* Hf5TiC2N4 [P-3m1], neutral Hf vacancy (site 3 of 3), 36-atom cell: hybrid DFT (HSE06) N(E) within ~0.4 eV of E_F 0.196 states/eV per atom
* triclinic Y3Ge2Si2 [P-1]: DFT (r2SCAN) N(E) within ~0.4 eV of E_F 0.390 states/eV per atom
* rhombohedral TaNb4C5 [R-3m], neutral missing C atom (site 1 of 3), 40-atom cell, μ_i = μ_i(pure element): hybrid DFT (HSE06) (remark: doubtful: it includes the strain energy of another functional's geometry) E_f 0.30 eV
* cubic MnHg15S16 [I-43m]: DFT-PBEsol maximum atom-resolved spin moment 4.027 Bohr magnetons
* hexagonal LiAgC2(11-20) [P-6m2], slab thickness = 3.8 Å: DFT (LDA) calculated lowest direct band-gap energy E_dir 3.049 eV
* chalcopyrite silver aluminum selenide: MACE-MPA-0+D3(BJ) (machine-learned potential) mean atomic volume 24.3 Å3/atom; vs observed: volume = 23.83 Å³/atom (diffraction)
* NbW3Mo8 [Cmmm], V substituting for Mo (next to 6 Mo and 2 Nb), 4.17% V: hybrid DFT (HSE06) (remark: doubtful) N(E) within ~0.4 eV of E_F 0.390 states/eV per atom
* monoclinic SnPbGe6Se6Te2 [Pm]: WC (remark: doubtful: it includes the strain energy of another functional's geometry) formation energy -0.26 eV atom⁻¹
* SrIrCoO6 [P312], (11-20) surface, 10.1 Å film: hybrid DFT (HSE06) (remark: doubtful: it includes the strain energy of another functional's geometry) surface energy per unit area 0.49 J m-2
* monoclinic CuBi3O6(110) [P2/m], slab thickness = 12.6 Å: DFT (r2SCAN) surface energy per unit area 0.41 J m-2
* orthorhombic Y2ScAu [Imm2]: OFR2 (remark: doubtful: it includes the strain energy of another functional's geometry) formation energy -0.43 eV atom⁻¹
* orthorhombic BaGa2Al4 [Cmmm]: r2SCAN+D3(BJ) (remark: doubtful: it includes the strain energy of another functional's geometry) formation energy -0.25 eV atom⁻¹
* Zr6RuTeSe [P-6]: DFT (r2SCAN) ρ_calc 7.582 g/cc, mean nearest-neighbour (NN) spacing 2.783 Å, a 7.750 Å, c lattice constant 3.599 Å, mean nearest-neighbour (NN) distance of tellurium for a coordination number of 9 3.021 Å, mean nearest-neighbour (NN) distance of selenium for a coordination number of 9 2.889 Å
* HfZrMoRh [P4mm], Pd substituting for Rh, 1 in 8: DFT-PBEsol N(E) within ~0.4 eV of E_F 0.767 states/eV per atom
* rhombohedral Co3NiAl3(11-20) [R3m], slab thickness = 4.0 Å: DFT (r2SCAN) (remark: doubtful) surface energy per unit area 1.70 J m-2
* Pb2ZnO2Cl2 [C2/m], sheet, 1 layer: rev-vdW-DF2 CBM depth below vacuum 2.71 eV
* Zn5SSe3Te [Cm], neutral F interstitial, 30-atom cell: hybrid DFT (HSE06) calculated widest gap in the density of states around E_F 1.577 eV, calculated electronic gap between occupied and empty levels 0.000 eV
* La4InSnGe4 [P4/m]: SevenNet-l3i5 (machine-learned potential) formation energy -0.80 eV atom⁻¹
* monoclinic NiPtAg4Cu10 [Pm]: DFT-PBEsol formation energy 0.08 eV atom⁻¹
* AgTaCl6 [R-3], Au substituting for Ag, 1 in 4: hybrid DFT (HSE06) (remark: doubtful: it includes the strain energy of another functional's geometry) energy of substitution 1.49 eV
* CaY2O4 [Cmcm], V substituting for Y, 1 in 8: DFT-PBEsol net spin magnetic moment per cell 2 Bohr magnetons, maximum atom-resolved spin moment 1.492 Bohr magnetons
* monoclinic Hf4NbC2N3 [Cm]: DFT-PBEsol (remark: without LO-TO splitting) highest optical phonon frequency at Γ 634 cm-1
* Hf2ZrS4Se2 [P1], Sb substituting for Zr, 1 in 4: DFT (LDA) (remark: doubtful: it includes the strain energy of another functional's geometry) energy of substitution 4.43 eV
* CaPb7Se8 [Fmm2], close pair: revTPSS (remark: doubtful: it includes the strain energy of another functional's geometry) energy change ΔE on forming the pair from isolated defects -0.004 eV
* L12 Fe3Pt [Pm-3m], Zn substituting for Pt, 11.1% Zn: OFR2 N(E) within ~0.4 eV of E_F 0.985 states/eV per atom, degree of spin polarisation around E_F -50.88 %, net spin magnetic moment per cell 74.83 Bohr magnetons, maximum atom-resolved spin moment 2.721 Bohr magnetons
* tetragonal TaRuCu2 [I4/mmm]: DFT-PBEsol lowest Γ-point phonon frequency excluding acoustic modes (imaginary reported as negative) 141.6 cm-1
* spinel MnNi2O4: DFT (r2SCAN) ρ_calc 5.630 g/cc, mean nearest-neighbour (NN) spacing 1.918 Å, a 8.231 Å, mean nearest-neighbour (NN) distance of manganese for a coordination number of 4 1.886 Å
* tetragonal Rh6CuNiAl4 [I4/mmm]: DFT (r2SCAN) ρ_calc 9.012 g/cc, mean nearest-neighbour (NN) spacing 2.547 Å, a 4.198 Å, c lattice constant 17.72 Å, mean nearest-neighbour (NN) distance of copper for a coordination number of 14 2.731 Å, mean nearest-neighbour (NN) distance of nickel for a coordination number of 14 2.734 Å
* tetragonal MgZr6Al [P4/mmm], Sn dopant on an Al site, on 1 of 4 sublattice sites: DFT-PBEsol energy of substitution -0.54 eV
* cubic Ni4CuIn [F-43m]: hybrid DFT (HSE06) (remark: not the ground state; doubtful) N(E) within ~0.4 eV of E_F 0.615 states/eV per atom
* Mo6MnTe6 [C2/m], neutral Mo interstitial, 26-atom cell: r2SCAN+rVV10 (remark: not the ground state; doubtful) maximum host-atom displacement 1.311 Å
* rhombohedral rubidium hexafluorobismuthate [R-3], neutral missing F atom, 24-atom supercell: DFT-PBEsol net spin magnetic moment per cell 1 Bohr magnetons, maximum atom-resolved spin moment 0.167 Bohr magnetons